First-principles data

AlHf2 in No. 63; PET-MAD-S 1.6 (machine-learned potential); volume 19.8 Å³/atom
D022 Pd3Nb; HSE06; volume 15.1 Å³/atom [experiment: volume 15.01 Å³/atom (diffraction)]
TaTi in Pm-3m, 1 + 1 superlattice; rSCAN; volume 17.4 Å³/atom
ZrTaC2 in R-3m, 1 + 1 superlattice; PBEsol; volume 11.7 Å³/atom
CaMgPN3 in Cm, 1 + 1 superlattice; PBEsol; volume 12.3 Å³/atom
orthorhombic TaLaO4; SevenNet-l3i5 (machine-learned potential); volume 14.1 Å³/atom [experiment: volume 13.63 Å³/atom (diffraction)]
AlWTa2 in No. 123; r2SCAN+SOC; volume 16.8 Å³/atom
Cu3KCsRbP2 in No. 166, 2/2 superlattice; PBEsol; volume 25.0 Å³/atom
GaHgNi in No. 131; r²SCAN; volume 17.4 Å³/atom
CoRhMo2 in No. 59; SevenNet-0 (machine-learned potential); volume 14.0 Å³/atom
tetrataenite (FeNi); HSE06; volume 11.6 Å³/atom [experiment: volume 11.49 Å³/atom (diffraction)]
AlCoFeMnSc2 in No. 11, 1/1 superlattice; PET-OMat-S (machine-learned potential); volume 14.9 Å³/atom
T-TaYO4 in No. 88; r²SCAN; volume 12.4 Å³/atom [experiment: TaYO4 (P2/c): volume 12.21 Å³/atom (diffraction)]
ordered Ba0.5Sr0.5O in No. 187, 3/3 superlattice; PET-OMAD-S (machine-learned potential); volume 18.3 Å³/atom
Ti3Te in No. 63; PBEsol; volume 17.9 Å³/atom
Al4FeMn in No. 123; BEEF-vdW; volume 13.1 Å³/atom
Lu2La2SiGeO in No. 123, 2/2 superlattice; SevenNet-l3i5 (machine-learned potential); volume 23.2 Å³/atom
ordered GeAs0.5P0.5 in No. 38, 1/1 superlattice; r2SCAN+rVV10; volume 19.0 Å³/atom
Ni2Pt4Zr3Hf3 in No. 2, 2/2 superlattice; HSE06; volume 18.0 Å³/atom
3R-NbS2; BEEF-vdW; volume 21.0 Å³/atom
SnMgO3 in No. 63; LDA; volume 10.5 Å³/atom
VHf4 in No. 12; r²SCAN; volume 21.0 Å³/atom
Co2Fe3Mn3 in No. 11, 2/2 superlattice; MEAM (force field); volume 11.7 Å³/atom
AlB2 in No. 191; r²SCAN; volume 8.5 Å³/atom